{"formula": "InAl2AsP2", "sg": "P3m1", "xc": "DFT (LDA)", "remark": "without LO-TO splitting", "highest zone-center phonon frequency [cm-1]": 438}
{"formula": "CrAg3Te4 (chromium silver telluride)", "sg": "P-43m", "xc": "DFT-PBEsol", "remark": "without LO-TO splitting", "highest zone-center phonon frequency [cm-1]": 240}
{"formula": "L12 Pt3Cr", "case": "(110) plane strained biaxially by +2.25%, remaining dimensions unchanged", "xc": "DFT-r2SCAN", "remark": "without LO-TO splitting", "highest zone-center phonon frequency [cm-1]": 192}
{"formula": "Pb2MgSnSe4 (lead magnesium tin selenide)", "sg": "P2/m", "case": "under uniaxial strain of +2.25% in the [010] direction", "xc": "SG4", "remark": "without LO-TO splitting", "highest zone-center phonon frequency [cm-1]": 181}
{"formula": "Mn2FeMoO6 (manganese iron molybdenum oxide)", "sg": "R3", "xc": "MACE-MPA-0 (machine-learned potential)", "remark": "doubtful: it relaxed to a cell whose proportions differ from the given one's by over 8%; without LO-TO splitting", "highest zone-center phonon frequency [cm-1]": 557}
{"formula": "Na2TeF6", "sg": "P-31m", "xc": "SevenNet-l3i5+D3(BJ) (machine-learned potential)", "remark": "without LO-TO splitting", "highest zone-center phonon frequency [cm-1]": 484}
{"formula": "LiBiTi2O6 (lithium bismuth titanium oxide)", "sg": "P4mm", "xc": "PBE0", "remark": "without LO-TO splitting", "highest zone-center phonon frequency [cm-1]": 853}
{"formula": "Al2GaB2N5", "sg": "Imm2", "xc": "DFT-PBEsol", "remark": "without LO-TO splitting", "highest zone-center phonon frequency [cm-1]": 985}
{"formula": "Al4As3Bi", "sg": "Amm2", "xc": "DFT-PBEsol", "remark": "without LO-TO splitting", "highest zone-center phonon frequency [cm-1]": 361}
{"formula": "GaAg3P2O8", "sg": "C2/m", "case": "using the Na3GaP2O8 cell parameters", "xc": "DFT-r2SCAN", "remark": "without LO-TO splitting", "highest zone-center phonon frequency [cm-1]": 1129}
{"formula": "ZrTi2O", "sg": "Cmmm", "xc": "DFT (LDA)", "remark": "without LO-TO splitting", "highest zone-center phonon frequency [cm-1]": 562}
{"formula": "Mo3As (molybdenum arsenide)", "sg": "Pm-3n", "case": "using the Nb3As cell parameters", "xc": "DFT-r2SCAN", "remark": "doubtful; without LO-TO splitting", "highest zone-center phonon frequency [cm-1]": 203}
{"formula": "HgSbAs", "sg": "P3m1", "xc": "PET-OMAD-S (machine-learned potential)", "remark": "without LO-TO splitting", "highest zone-center phonon frequency [cm-1]": 178}
{"formula": "Rb2TeBr4I2", "sg": "C2/m", "case": "on the lattice of K2TeBr4I2", "xc": "DFT-PBEsol", "remark": "without LO-TO splitting", "highest zone-center phonon frequency [cm-1]": 192}
{"formula": "Ba2ScAgO4 (barium scandium silver oxide)", "sg": "P4/mmm", "xc": "vdW-DF3-opt1", "remark": "without LO-TO splitting", "highest zone-center phonon frequency [cm-1]": 613}
{"formula": "rock-salt YN", "sg": "Fm-3m", "case": "+2.4% shear strain between [001] and [110]", "xc": "rVV10", "remark": "without LO-TO splitting", "highest zone-center phonon frequency [cm-1]": 191}
{"formula": "intermetallic MgTaZn2", "sg": "Fm-3m", "xc": "DFT-HSE06", "remark": "without LO-TO splitting", "highest zone-center phonon frequency [cm-1]": 263}
{"formula": "Tl3H2F", "sg": "I4/mmm", "xc": "DFT-PBEsol", "remark": "without LO-TO splitting", "highest zone-center phonon frequency [cm-1]": 704}
{"formula": "intermetallic HfZrNi4Al2", "sg": "P-6m2", "xc": "DFT-PBEsol", "remark": "without LO-TO splitting", "highest zone-center phonon frequency [cm-1]": 362}
{"formula": "Al4NP2As", "sg": "P-4m2", "xc": "GFN1-xTB (tight binding)", "remark": "without LO-TO splitting", "highest zone-center phonon frequency [cm-1]": 430}
{"formula": "intermetallic SrCa2Zn", "sg": "P4mm", "xc": "PET-OMAD-S (machine-learned potential)", "remark": "without LO-TO splitting", "highest zone-center phonon frequency [cm-1]": 155}
{"formula": "intermetallic Ti2Al", "sg": "P-62m", "xc": "SOGGA", "remark": "without LO-TO splitting", "highest zone-center phonon frequency [cm-1]": 380}
{"formula": "CuCaTeF", "sg": "P4/nmm", "case": "(001) in-plane biaxial strain of +0.75%", "xc": "PBEsol+SOC", "remark": "without LO-TO splitting", "highest zone-center phonon frequency [cm-1]": 279}
{"formula": "LaCuSe2 (lanthanum copper selenide)", "sg": "Pmma", "xc": "DFT-r2SCAN", "remark": "without LO-TO splitting", "highest zone-center phonon frequency [cm-1]": 304}
{"formula": "AgCu2InSe4 (silver copper indium selenide)", "sg": "I-42m", "xc": "PET-MAD-S 1.6 (machine-learned potential)", "remark": "without LO-TO splitting", "highest zone-center phonon frequency [cm-1]": 210}
{"formula": "stannite CdCu2SiTe4", "sg": "I-42m", "case": "(110) in-plane biaxial strain of +1%", "xc": "SevenNet-l3i5+D3(BJ) (machine-learned potential)", "remark": "without LO-TO splitting", "highest zone-center phonon frequency [cm-1]": 350}
{"formula": "Cu2GeSe2Te", "sg": "Imm2", "xc": "DFT-PBEsol", "remark": "without LO-TO splitting", "highest zone-center phonon frequency [cm-1]": 258}
{"formula": "barium titanate (BaTiO3)", "sg": "P21/m", "xc": "DFT-PBEsol", "remark": "without LO-TO splitting", "highest zone-center phonon frequency [cm-1]": 812, "measured": "BaTiO3 (P4mm): highest zone-centre phonon = 519 cm⁻¹ (polycrystal, Raman)"}
{"formula": "B19 IrW", "sg": "Pmma", "case": "(001) in-plane biaxial strain of +1.6%", "xc": "DFT-PBEsol", "remark": "without LO-TO splitting", "highest zone-center phonon frequency [cm-1]": 187}
{"formula": "Au4Rb6BrCl", "sg": "I4/mmm", "xc": "DFT-r2SCAN", "remark": "without LO-TO splitting", "highest zone-center phonon frequency [cm-1]": 113}
{"formula": "Mg5ZnTe6 (magnesium zinc telluride)", "sg": "P-31m", "case": "under uniaxial strain of -2% in the [0001] direction", "xc": "DFT-r2SCAN", "remark": "without LO-TO splitting", "highest zone-center phonon frequency [cm-1]": 300}
{"formula": "BaGaH5", "sg": "F-43m", "xc": "DFT-r2SCAN", "remark": "without LO-TO splitting", "highest zone-center phonon frequency [cm-1]": 1867}